First-principles data

Crystal	Symmetry	Case	Functional	Remark	Mean atomic volume [A^3/atom]	measured
monoclinic SrCaIrGaO6	Cm	-	DFT (r2SCAN)	-	12	-
NaNdO2	R-3m	at 9 GPa	MACE-MPA-0 (machine-learned potential)	-	14	-
YZrNO2	I212121	at 4 GPa	DFT (r2SCAN)	-	13	-
orthorhombic B3N	Cmmm	-	optPBE-vdW	-	15	-
C15 HfNi2	-	-	PET-OMat-S (machine-learned potential)	-	14	volume = 13.72 Å³/atom (diffraction)
monoclinic HfNbCoGe2	C2/m	biaxially strained by -1% in the (001) plane	MACE-MPA-0 (machine-learned potential)	-	16	-
CsKNH5	Cm	-	PET-MAD-S 1.6 (machine-learned potential)	-	18	-
cubic CaH2	Fm-3m	biaxially strained by -0.5% in the (001) plane	r²SCAN0	-	13	unstrained CaH2 (Pnma): volume = 11.98 Å³/atom (diffraction)
ErAgSi	P-62m	-	DFT (PBEsol)	-	19	-
monoclinic Ca2Au2GaSn3	Cm	at a pressure of 0.5 GPa	DFT (r2SCAN)	-	23	-
cubic Lu3InC	Pm-3m	biaxially strained by +1.6% in the (110) plane	PET-OMat-S (machine-learned potential)	-	22	-
orthorhombic CaMg2CrSe4	Fmmm	-	DFT (PBEsol)	not the ground state; doubtful: it relaxed to a cell whose proportions differ from the given one's by over 8%	21	-
tetragonal Sr2Ir	I4/mcm	-	PET-OMAD-S (machine-learned potential)	-	29	-
Sr3V2O8	R-3m	+0.75% uniaxial strain along [1-100]	DFT (r2SCAN)	-	14	unstrained Sr3V2O8 (R-3m): volume = 14.10 Å³/atom (diffraction)
hcp Al	-	[0001] axis strained uniaxially by -1.6%	OFR2	doubtful: the k-mesh, or the interpolation on it, may be too coarse	16	unstrained Al (Fm-3m): volume = 16.41 Å³/atom (diffraction)
monoclinic Ag2InSeS2	Cc	biaxially strained by +2% in the (001) plane	DFT (PBEsol)	-	25	-
Zr3SnSe6Te2	P1	at 3 GPa	rev-vdW-DF2	-	26	-
monoclinic Fe3Sn4	C2/m	at a pressure of 1.5 GPa	DFT (r2SCAN)	-	19	-
tetragonal YScGa6	P4/mmm	-	N12	-	17	-
Ta3WO6	R3	-	DFT (PBEsol)	-	11	-
tetragonal CuSiP2	I-42d	-	PET-OMAD-S (machine-learned potential)	-	17	-
EuOH	R-3m	-	DFT (PBEsol)	-	13	-
monoclinic benzene (C6H6)	-	at a pressure of 1.5 GPa	r²SCAN+D3(BJ)	-	8	C6H6 (P21/c) at ambient pressure: volume = 8.58 Å³/atom (296 K, diffraction)
cubic Zr4C	Pm-3m	-	DFT (PBEsol)	-	19	-
tetragonal V5Pd	P4/mmm	biaxially strained by +1.6% in the (001) plane	MEAM (force field)	-	14	-
trigonal Mg2Y3Sn	P-3m1	biaxially strained by -2.4% in the (0001) plane	DFT (r2SCAN)	-	26	-
triclinic C16H10ZnN4O2	P-1	at a pressure of 2 GPa	rVV10	-	9	-
rhombohedral As2S2Se	R3m	biaxially strained by -1% in the (0001) plane	rev-vdW-DF2	-	21	-
orthorhombic Cr4Mn3Ru	Pmmm	-	MS-PBEl	-	11	-
monoclinic Pd5Ag	C2/m	biaxially strained by +1% in the (001) plane	r²SCAN+D3(BJ)-ATM	-	15	-
cubic ordered Cd0.125Zn0.875	Fm-3m	-	MACE-MPA-0 (machine-learned potential)	-	16	-
RuPtPdNi5	P4/mmm	-	PET-OMat-S (machine-learned potential)	-	12	-